PbCaTiZrO6 [F-43m, cubic]
functional: TPSS
remark: doubtful
hole conductivity effective mass (directional harmonic mean): 1.461 m₀

ordered Hf0.5Zr0.5C [R-3m, rhombohedral], (0001)-plane biaxial strain: +3%
functional: PBE
N(E) within ~0.2 eV of EF: 0.149 states/eV per atom
ΔE vs. the undeformed cell: 33.95 meV atom⁻¹
⟨σ∥⟩ (tension positive): 13.48 GPa

hcp magnesium, P = 8 GPa
functional: MACE-MPA-0 (machine-learned potential)
remark: without LO-TO splitting
maximum zone-center phonon frequency (no LO-TO splitting): 290 1/cm
measured: Mg (hcp, P63/mmc) at ambient pressure: highest zone-centre phonon 7.23 THz (290 K, Γ3+ mode, from force-constant fit to measured phonon data)

BaFe2OS2 [Pmmn]
functional: SCAN
remark: doubtful: it includes the strain energy of another functional's geometry
formation enthalpy: -1.5 eV atom⁻¹

Co4GeSi3 [Pm]
functional: PET-OMat-S (machine-learned potential)
remark: without LO-TO splitting
maximum zone-center phonon frequency (no LO-TO splitting): 402 1/cm

hafnium disulfide (HfS2) [Fd-3m, cubic], (111)-plane biaxial strain: -2%
functional: PBE0@PBE
theoretical lowest direct band-gap energy E_dir: 2.041 eV

NbPtTe4 [P2/m, monoclinic]
functional: r2SCAN+rVV10
N(E) within ~0.2 eV of EF: 0.602 states/eV per atom

TiMoTe2Se2 [P-6m2]
functional: PBE
remark: doubtful: it includes the strain energy of another functional's geometry
formation enthalpy: -0.6 eV atom⁻¹

GaAlAsSb [P3m1], +2% biaxial strain in the (0001) plane
functional: PBE+D4
ΔE vs. the undeformed cell: 8.508 meV atom⁻¹
⟨σ∥⟩ (tension positive): 2.636 GPa

ordered PbS0.5Se0.5 [C2/m, monoclinic], (001)-plane biaxial strain: +1%
functional: PET-MAD-S 1.6 (machine-learned potential)
V/N: 28 A^3/atom

ZrZn3 [Pm-3m, cubic], constrained to the TiZn3 lattice
functional: SevenNet-0 (machine-learned potential)
speed of sound (longitudinal, polycrystalline): 4.944 km s⁻¹
transverse wave speed cT in a polycrystalline solid: 2.305 km s⁻¹
Debye temperature from elastic wave velocities: 312.3 K

cubic BaFeO3 [Pm-3m, cubic], (001)-plane biaxial strain: -0.5%
functional: r²SCAN
theoretical bandgap energy: 0.0 eV

CdI2-type magnesium iodide [P-3m1, trigonal]
functional: optB88-vdW
V/N: 35 A^3/atom
measured: volume 34.18 Å³/atom (150 K, diffraction)

ScAlP2 [P3m1]
functional: PBE
remark: without LO-TO splitting
maximum zone-center phonon frequency (no LO-TO splitting): 380 1/cm

2H-tungsten ditelluride, (0001)-plane biaxial strain: +2.4%
functional: HSE06@PBE
theoretical bandgap energy: 1.0 eV
measured: WTe2 (6-layer polytype, Pmn21): band gap 0.03 eV (film, doped, 2 layers, 10 K, ARPES)

SbGaNAs [R3m, rhombohedral]
functional: LAK
remark: doubtful: it includes the strain energy of another functional's geometry
formation enthalpy: 0.2 eV atom⁻¹

KNa2AgO2 [I4mm, tetragonal]
functional: PBEsol
static relative permittivity: 9

Ti2IrNiSi2 [P21/m], -0.75% uniaxial strain along [001]
functional: PBE
ΔE vs. the undeformed cell: 0.683 meV atom⁻¹
uniaxial stress (tension positive): -1.798 GPa

B2 CoAl [Pm-3m], +0.5% biaxial strain in the (001) plane
functional: PBE
theoretical bandgap energy: 0.0 eV
measured: unstrained CoAl (Pm-3m): band gap 0 eV (metallic, no gap)

Ag3Cu2Cl5 [C2/m, monoclinic], (010)-plane biaxial strain: -2%
functional: PBEsol
remark: doubtful
⟨σ∥⟩ (tension positive): -0.785 GPa

CuPd2AuSn2 [P-3m1, trigonal], P = 5 GPa
functional: r²SCAN
N(E) within ~0.2 eV of EF: 0.242 states/eV per atom

AuCu3-type YSn3, -2.4% strain applied along the [111] axis
functional: optB88-vdW
remark: doubtful
N(E) within ~0.2 eV of EF: 0.520 states/eV per atom

Sc5N4P [R-3m, rhombohedral], +4.5% (11-20) biaxial strain, out-of-plane dimension fixed
functional: PBE
average nearest-neighbor distance ⟨dNN⟩: 2.306 Å
shortest P nearest-neighbour distance: 2.756 Å
longest P bond length in the first coordination shell: 2.785 Å

ordered Mg0.5Zn0.5Te [P1, triclinic], Cm configuration, 58% heteroatomic pairs
functional: LDA
theoretical bandgap energy: 1.7 eV

CoFe2 [Cmmm], on the lattice of CoAl2
functional: LDA
average nearest-neighbor distance ⟨dNN⟩: 2.505 Å
mean first-shell distance at the Fe site: 2.655 Å

β-GaAlO3, +1.6% [100] uniaxial strain, lateral dimensions fixed
functional: PBEsol
average nearest-neighbor distance ⟨dNN⟩: 1.813 Å
shortest O nearest-neighbour distance: 1.770 Å
longest O bond length in the first coordination shell: 2.071 Å

Ga2AlPAs2 [P3m1, trigonal]
functional: AM05
hole conductivity effective mass (directional harmonic mean): 0.150 m₀

Ag3Cu2NiSn2 [Pm, monoclinic], (001)-plane biaxial strain: +1.5%
functional: PBEsol
longest Ni bond length in the first coordination shell: 3.112 Å
perpendicular strain ε⊥ along the (001) normal: -1.605 %

Bi4Se3Te3, sheet
functional: PBE+D4
electron affinity: 4.8 eV

aluminum vanadate (AlVO4) [I-4m2, tetragonal], +1% (100) biaxial strain, out-of-plane dimension fixed
functional: PW91
remark: doubtful
effective mass of electrons: 0.43 m₀

Th5Sn3 [P63/mcm]
functional: r2SCAN+D3(BJ)+SOC
remark: doubtful: it includes the strain energy of another functional's geometry
formation enthalpy: -0.6 eV atom⁻¹
measured: formation enthalpy -510 kJ/mol (give or take 0.021, by direct synthesis calorimetry)

VGeSi [Fdd2]
functional: PW91
N(E) within ~0.2 eV of EF: 0.604 states/eV per atom